First-principles data

With DFT (r2SCAN), we obtain for L12 TiPd3 (space group Pm-3m) (-1.6% uniaxial strain along [001]) an out-of-plane (c-axis) ρλ product of 31.00 10⁻¹⁶ Ω m², a strain energy of 2.029 meV atom⁻¹ and an axial stress under uniaxial loading (tensile positive) of -2.715 GPa. With PET-OMat-S (machine-learned potential), we obtain for Hf3VN4 (space group Pm-3m, No. 221) (remark: not the ground state) an isotropic shear modulus μ (Hill approximation) of 144.9 GPa, a VRH Young's modulus of 365.7 GPa, a second-order elastic constant C11 of 543.2 GPa, a second-order elastic constant C12 of 112.0 GPa, a second-order elastic constant C44 of 110.5 GPa and a ν (Hill average) of 0.262. With DFT-PBEsol, we obtain for ZrNbC (space group R3m, No. 160) a second-order elastic constant C13 of 106.8 GPa, a second-order elastic constant C33 of 275.0 GPa, a second-order elastic constant C44 of 18.47 GPa, a direction-averaged ωp of 4.503 eV, an intraband plasma frequency ωp (E ∥ ab) of 4.316 eV and an intraband plasma energy for polarisation parallel to the c axis of 4.856 eV. Calculations on cubic K2SiF6 (space group Fm-3m) (at 6 GPa) with DFT-PBEsol yield a lattice parameter along the a axis of 7.626 Å, a theoretical density of 3.299 g cm⁻³, a mean nearest-neighbour distance of 1.921 Å, a minimum first-shell distance around K of 2.704 Å, a longest K–X distance (X = first-shell neighbor) of 2.704 Å and a ΔV/V of -15.68 %. In the lab, K2SiF6 (J1_1 (K2PtCl6 type), Fm-3m) at ambient pressure shows a = 8.19 Å (diffraction). In the lab, K2SiF6 (hieratite, Fm-3m) at ambient pressure shows a density of 2.719 g/cm³ (from X-ray cell). Calculations on NaSbN2 (space group R-3m) with MACE-MPA-0 (machine-learned potential) yield a volume of 12.9 Å3/atom. With DFT-PBEsol, we obtain for LuIn3 (space group Pm-3m, No. 221) a lattice parameter along the a axis of 4.523 Å, a theoretical density of 9.324 g cm⁻³ and a mean nearest-neighbour distance of 3.198 Å. When LuIn3 (Pm-3m) is measured, a = 4.553 Å (diffraction). With GFN1-xTB (tight binding), we obtain for zincblende BP (space group F-43m, No. 216) (under 2 GPa pressure) a volume of 11.8 Å3/atom. In the lab, BP (F-43m) at ambient pressure shows a volume of 11.77 Å³/atom (diffraction). With DFT-PBEsol, we obtain for TaVMoP3 (space group P-6, No. 174) a DOS within ~0.2 eV of EF of 0.474 states/eV per atom, an isotropic shear modulus μ (Hill approximation) of 135.2 GPa, a VRH Young's modulus of 334.4 GPa, a second-order elastic constant C11 of 314.1 GPa, a second-order elastic constant C12 of 109.8 GPa and a second-order elastic constant C13 of 167.8 GPa.